Calculated properties

- GaBiSeTe2, two-dimensional crystal, on the lattice of BiSbSeTe2: PBE calculated minimum direct energy gap 1.169 eV
- Fe2Er2GeSe8 (space group Cmc2_1): PBE unit-cell parameter a 18.14 Å, length of lattice vector b 6.289 Å, length of lattice vector c 10.83 Å
- Zn2NiPd (space group P4/mmm), -0.8% uniaxial strain along [110]: PBE density of states within about 0.2 eV of the Fermi energy 0.465 states/eV per atom, mean Fermi speed 5.436 10⁵ m/s, strain-induced change in total energy 0.402 meV atom⁻¹, uniaxial stress σ (positive in tension) -0.597 GPa
- cubic perovskite KBiO3 (space group Pm-3m): PBEsol density of states within about 0.2 eV of the Fermi energy 0.373 states/eV per atom, G_Hill 71.11 GPa, Hill-averaged Young's modulus 170.7 GPa, elastic stiffness c11 245.3 GPa, elastic stiffness c12 19.61 GPa, elastic stiffness c44 51.74 GPa
- Ru3LuC (space group Pm-3m), -1.2% biaxial strain in the (110) plane: SevenNet-0 (machine-learned potential) strain-induced change in total energy 3.219 meV atom⁻¹, mean in-plane stress (negative in compression) -3.063 GPa
- Zn2Mg3O5 (space group R-3m): PBEsol unit-cell parameter a 3.001 Å, length of lattice vector c 36.55 Å, crystal density 4.958 g/cm^3, average nearest-neighbor distance ⟨dNN⟩ 2.108 Å
- InGaN2 (space group P3m1): SevenNet-l3i5 (machine-learned potential) lowest zone-center optical phonon frequency (negative if imaginary) 108.9 1/cm
- Ge2BiGaS5 (space group P3m1): LDA calculated VBM–CBM gap 0.2 eV
- Pd6FeMn (space group Fm-3m): CHGNet 0.3.0 (machine-learned potential) V/N 15 A^3/atom
- Nb2CAs MAX phase, +1.5% biaxial strain in the (0001) plane: TPSS calculated VBM–CBM gap 0.0 eV [experimental value: unstrained Nb2CAs (P63/mmc): band gap 0 eV (a metal, no gap)]
- CoRh (space group Imma): RPBE density of states within about 0.4 eV of the Fermi energy 1.431 states/eV per atom, spin polarisation near the Fermi level -26.10 %, highest spin magnetic moment among all atomic sites 1.872 μ_B
- MnNiP (space group P-62m), +1.6% biaxial strain in the (10-10) plane: PBEsol length of lattice vector c 3.455 Å, crystal density 7.185 g/cm^3, average nearest-neighbor distance ⟨dNN⟩ 2.231 Å, minimum first-shell coordination distance d_min of Ni 2.172 Å, maximum first-shell bond length around nickel 2.297 Å, relative change in the (10-10) interplanar spacing -1.389 %